CrCs10As14O4I2 (space group P1) | DD-r2SCANH with spin-orbit coupling | computed band gap: 2.02 eV
Bi2Sc2YTe (space group P6_3/mmc) | r²SCAN | computed band gap: 0.00 eV
Ti4ON4(100) slab (space group I4/m) | r²SCAN | specific surface energy: 1.41 J/m²
CuAl (space group Pnma) | r²SCAN | theoretical density: 5.65 g cm⁻³ | cohesive energy of the solid: 3.95 eV/atom | N(E_F): 0.206 per eV per atom [measured: CuAl (body-centered orthorhombic): density 5.13 g/cm³]
SrSn (space group Cmcm) | r²SCAN | volume: 34.9 Å³/atom [measured: volume 34.25 Å³/atom (diffraction)]
MnBiO3(21-30) slab (space group P6_3cm) | r2SCAN+rVV10 | specific surface energy: 0.51 J/m²
MgMn2AlGe2 (space group P4/nmm) | r²SCAN | compression modulus: 70 GPa
CaNF (space group C2/m) | r²SCAN | theoretical density: 3.05 g cm⁻³ | energy relative to competing phases: 31 meV/atom | cohesive energy of the solid: 5.00 eV/atom